DFT results

At the HSE06@PBE level, a sheet of Sb2Se3 (space group Pnma) (2 layers) shows a theoretical band-gap energy of 1.22 eV. Experiment gives bulk Sb2Se3 (orthorhombic, Pnma) a band gap of 1.2 eV.

At the hybrid DFT (HSE06) level, ordered In0.5Ga0.25Al0.25P0.75Sb0.25 (space group No. 25) shows a theoretical band-gap energy of 0.99 eV.

According to r2SCAN+D3(BJ)-ATM, MoN (space group P63/mmc) has a theoretical band-gap energy of 0.00 eV. Measurements on MoN (phase not stated) find a band gap of 0 eV (a metal, no gap).

At the DFT-PBE level, CrFeTe2(010) surface (space group No. 44) (17.1 Å thick film) shows a theoretical band-gap energy of 0.00 eV.

According to DFT-PBEsol, Al2Ru(100) surface (space group No. 139) (15.6 Å thick film) has a theoretical band-gap energy of 0.00 eV. As measured, bulk Al2Ru (Fddd) has a band gap of 0.3 eV (polycrystal, 95% dense, Arrhenius fit of resistivity above 500 K).

At the DFT-PBE level, ordered Ba0.5Ca0.5PbTi2O6 (space group No. 38) shows a theoretical band-gap energy of 2.22 eV.

At the DFT (r2SCAN) level, Hg5Se3Te3Zn (space group No. 8) shows a theoretical band-gap energy of 0.00 eV.

According to BLYP, SiSn (space group Imm2) has a theoretical band-gap energy of 0.00 eV.